DFT results

ZrTaGe2Si2 (C2/m) by HSE06 -> density of states within about 0.2 eV of the Fermi level 0.360 states/eV per atom
ZrTiZn (P4/nmm) by r2SCAN-L -> density of states within about 0.2 eV of the Fermi level 1.061 states/eV per atom
Mg2Cu6C (Fm-3m) by PBEsol (remark: doubtful: two programs disagree under PBEsol; without LO-TO splitting) -> top optical phonon 553 cm⁻¹
lonsdaleite germanium, biaxial ε∥ = -1.2%, (11-20) plane by AM05 (remark: without LO-TO splitting) -> top optical phonon 292 cm⁻¹ [observed: unstrained Ge (4-layer polytype, P63/mmc): highest zone-centre phonon = 299 cm⁻¹ (powder, Raman)]
dihafnium sulfide (Hf2S) (P63/mmc), biaxial ε∥ = +1.2%, (10-10) plane by HSE12s+SOC -> calculated band gap 0.00 eV
GaAlNAs (R3m) by WC -> calculated band gap 0.00 eV
Ba2ZrNbO6 (Fm-3m), pressure: 6 GPa by PBEsol -> resistivity at 300 K 13.0 μΩ cm
MnZnGa (P4/nmm) by r2SCAN -> lowest optical phonon at the zone centre (negative if imaginary) 90.31 cm⁻¹